{"compound": "tetragonal Bi4Au2Rb(001) slab", "space_group": "P42/mnm, tetragonal", "method": "r²SCAN+rVV10", "workfunction [eV]": 3.7}
{"compound": "rhombohedral Hf7Sr2O16", "space_group": "R-3, rhombohedral", "method": "DFT-r2SCAN", "shear modulus G [GPa]": 98, "tensile modulus [GPa]": 252}
{"compound": "orthorhombic C2ONSF", "space_group": "Pca21, orthorhombic", "method": "r²SCAN+rVV10", "bulk modulus [GPa]": 11}
{"compound": "rhombohedral SnIn2ZnO6", "space_group": "R3, rhombohedral", "method": "HSE06 with spin-orbit coupling where it matters, at 300 K", "HSE06 hole DOS mass [m_e]": 13.60}
{"compound": "manganese metagermanate ilmenite", "method": "r²SCAN+rVV10", "mean atomic volume [A^3/atom]": 10, "lab value": "MnGeO3 (Pbca): volume = 12.20 Å³/atom (diffraction)"}
{"compound": "monoclinic Ga7Pt4Y3", "space_group": "C2/m, monoclinic", "system": "no spin", "method": "r²SCAN+rVV10", "ΔHf [eV atom⁻¹]": -1.0}
{"compound": "Ga2Ti5N3", "space_group": "R-3m", "system": "interstitial He", "method": "DFT-r2SCAN", "E_bind (single He interstitial) [eV]": -3.12, "effective volume of one added helium atom [Å³]": 6.7, "change in total magnetic moment of the cell on adding one He atom [Bohr magnetons]": 0.00}
{"compound": "tetragonal triiron boride(001) slab", "space_group": "I-4, tetragonal", "method": "DFT-r2SCAN", "surface formation energy [J/m^2]": 2.7}
{"compound": "tetragonal Zn3Y4Li", "space_group": "I4/mmm, tetragonal", "method": "DFT-r2SCAN", "mass density [g cm⁻³]": 5.00, "ΔE vs. competing phases [meV per atom]": 20, "cohesive energy per atom [eV atom⁻¹]": 3.08, "density of states at the Fermi level [per eV per atom]": 1.06}
{"compound": "tetragonal zinc telluride(001) slab", "space_group": "P4/nmm, tetragonal", "method": "r²SCAN+D4", "ionisation energy [eV]": 5.2, "lab value": "ZnTe (cubic): ionisation energy = 5.76 eV (298 K, photoelectric threshold)"}
{"compound": "tetragonal SnZn2SiP4", "space_group": "I-4, tetragonal", "method": "DFT-HSE06", "calculated minimum direct energy gap [eV]": 2.14}
{"compound": "BaCuSeF", "space_group": "P4/nmm", "method": "DFT-HSE06", "calculated minimum direct energy gap [eV]": 2.54, "lab value": "band gap = 3.0 eV (P4/nmm, 298 K, bulk, undoped)"}
{"compound": "NaAlO2", "space_group": "Pna21", "method": "DFT-r2SCAN", "ε_elec from r2SCAN": 2.50}
{"compound": "rhombohedral ordered Hg0.5Zn0.5O", "space_group": "R-3m, rhombohedral", "method": "r²SCANh", "ΔHf [eV atom⁻¹]": -1.0}
{"compound": "Mg8Hg3SnSe12", "space_group": "P1", "system": "(10-1) surface", "method": "DFT-r2SCAN", "surface formation energy [J/m^2]": 0.3}
{"compound": "orthorhombic Sc4GeS2(023) slab", "space_group": "Cmcm, orthorhombic", "method": "DFT-r2SCAN", "surface formation energy [J/m^2]": 1.1}
{"compound": "hexagonal Zr2Y3Sb3(10-10) slab", "space_group": "P63/mcm, hexagonal", "method": "r²SCAN+rVV10", "workfunction [eV]": 4.1}
{"compound": "MgCdZn2O4", "space_group": "Pmn21", "method": "DFT-HSE06", "ΔHf [eV atom⁻¹]": -1.7}
{"compound": "Ra2AuScO4", "space_group": "P4/mmm", "system": "(001) surface", "method": "DFT-r2SCAN", "surface formation energy [J/m^2]": 1.2}
{"compound": "tetragonal bismuth antimonate", "space_group": "I41/a, tetragonal", "method": "DFT-r2SCAN", "calculated E_gap [eV]": 2.9}
{"compound": "tetragonal Be2GeSiP4", "space_group": "I-4, tetragonal", "method": "r²SCAN+rVV10", "bulk modulus [GPa]": 97}
{"compound": "tetragonal PtPd2Nb(112) slab", "space_group": "I4/mmm, tetragonal", "method": "DFT-r2SCAN", "workfunction [eV]": 4.9}
{"compound": "tetragonal distrontium iridium tetroxide", "space_group": "I41/acd, tetragonal", "system": "compare: mixture", "method": "RPBE", "volume calculated with the RPBE functional [A^3/atom]": 14.61, "RPBE formation energy [eV atom⁻¹]": -1.780, "maximum local magnetic moment (RPBE) [Bohr magnetons]": 0.00, "lab value": "volume = 13.89 Å³/atom (diffraction)"}
{"compound": "orthorhombic Pt2RhBa6(101) slab", "space_group": "Pnnm, orthorhombic", "method": "DFT-r2SCAN", "workfunction [eV]": 2.3}
{"compound": "trigonal ordered Mg0.2Zn0.8Se", "space_group": "P3m1, trigonal", "method": "DFT-r2SCAN", "ΔHf [eV atom⁻¹]": -1.0}
{"compound": "cubic Sn8Pd16IrHf7", "space_group": "Fm-3m, cubic", "method": "DFT-r2SCAN", "magnetic moment [μB/atom]": 0.0}
{"compound": "monoclinic Rh3Fe4", "space_group": "C2/m, monoclinic", "method": "DFT-r2SCAN", "ΔHf [eV atom⁻¹]": -0.1}
{"compound": "μ-Co7Nb6", "method": "DFT-PBEsol", "ΔHf [eV atom⁻¹]": -0.2}
{"compound": "monoclinic Nb24TmLa7O72", "space_group": "Cm, monoclinic", "system": "no spin", "method": "DFT-r2SCAN", "mean atomic volume [A^3/atom]": 14}
{"compound": "tetragonal Ga4Ti2Tb(101) slab", "space_group": "I4/mmm, tetragonal", "method": "the study of adsorption in HSE06+D4 (starting from r²SCAN's structures)", "N adsorption energy (HSE06+D4) [eV]": -1.54}
{"compound": "rhombohedral NbTa11N12", "space_group": "R32, rhombohedral", "method": "DFT-r2SCAN", "shear modulus G [GPa]": 255, "tensile modulus [GPa]": 619}
{"compound": "monoclinic Sc31YSr16O64", "space_group": "Cm, monoclinic", "method": "DFT-HSE06", "calculated E_gap [eV]": 4.5}